With r²SCAN+rVV10, we obtain for cubic BaSnO$_{3}$ [Pm$\bar{3}$m, #221] a formation energy of -2.56 eV per atom.
With DFT (r2SCAN), we obtain for Ra$_{3}$AuH$_{5}$ [P6$_{3}$/mmc, #194] a formation energy of -0.51 eV per atom.
With DFT (r2SCAN), we obtain for CuCrS$_{2}$ [R3m, #160] a formation energy of -0.77 eV per atom.
With r²SCAN+rVV10, we obtain for La$_{2}$Ni$_{2}$I [P6$_{3}$/mmc, #194] a formation energy of -0.77 eV per atom.
With optB86b-vdW, we obtain for BiICl$_{2}$ [C2/m, #12] a formation energy of -0.91 eV per atom.
Calculations on hexagonal TiB$_{2}$ with DFT (r2SCAN) yield a formation energy of -1.11 eV per atom. Experiment gives TiB2 (P6/mmm) a formation enthalpy of -323.9 kJ/mol.
With vdW-DF-cx, we obtain for Ca3O(OH)4 [R-3m] a formation energy of -2.13 eV per atom.
Calculations on K$_{2}$Cd$_{2}$O$_{3}$ [P2$_{1}$/c, #14] with DFT (r2SCAN) yield a formation energy of -1.29 eV per atom.
With DFT (r2SCAN), we obtain for K$_{2}$Pd$_{3}$As [P6$_{3}$/mmc, #194] a formation energy of -0.20 eV per atom.
Calculations on NiCu$_{2}$Zn [P4/mmm, #123] with DFT-PBE yield a formation energy of -0.12 eV per atom.
Calculations on beta-TeO$_{2}$ [Pbca, #61] with r²SCAN+D4 yield a formation energy of -1.10 eV per atom. When it is measured, the formation enthalpy is -323 kJ/mol (orthorhombic).
With DFT (r2SCAN), we obtain for NaBaPO$_{4}$ [P3m1, #156] a formation energy of -2.86 eV per atom.
With optB86b-vdW, we obtain for RaCu [R$\bar{3}$m, #166] a formation energy of -0.02 eV per atom.
Calculations on Na$_{2}$MoO$_{4}$ [C2/c, #15] with DFT (r2SCAN) yield a formation energy of -2.21 eV per atom. When Na2MoO4 (Fd-3m) is measured, the formation enthalpy is -368 kcal/mol (298 K).
With DFT (r2SCAN), we obtain for β-Co (no spin) a formation energy of 0.50 eV per atom. Measurements on Co (face-centered cubic, Fm-3m) find a formation enthalpy of 0.11 kcal/mol (298 K, relative to hexagonal Co).
Calculations on CsBe$_{2}$F$_{5}$ [P4$_{1}$32, #213] with DFT (r2SCAN) yield a formation energy of -3.44 eV per atom.
Calculations on SrCaSiS4 [Pnma] with DFT (r2SCAN) yield a formation energy of -1.79 eV per atom.
Calculations on NiCuZn [Cmmm, #65] with DFT (r2SCAN) yield a formation energy of -0.14 eV per atom.
With DFT (r2SCAN), we obtain for PON [I$\bar{4}$m2, #119] a formation energy of -1.26 eV per atom. Measurements on PON (alloy, I-42d) find a formation enthalpy of -371.7 kJ/mol (298 K, high-temperature solution calorimetry in sodium molybdate melt).
Calculations on LaSnI [C2/m, #12] with r²SCAN+rVV10 yield a formation energy of -1.16 eV per atom.
With DFT (r2SCAN), we obtain for GdCo$_{4}$P$_{4}$ [P4/mmm, #123] a formation energy of -0.68 eV per atom.
With DFT (r2SCAN), we obtain for TaON [P2$_{1}$3, #198] a formation energy of -1.88 eV per atom.
With BEEF-vdW, we obtain for CaPd$_{3}$ [Pm$\bar{3}$m, #221] a formation energy of -0.55 eV per atom.
Calculations on Y$_{2}$Ni$_{2}$Pb [Cmmm, #65] with r²SCAN+rVV10 yield a formation energy of -0.52 eV per atom.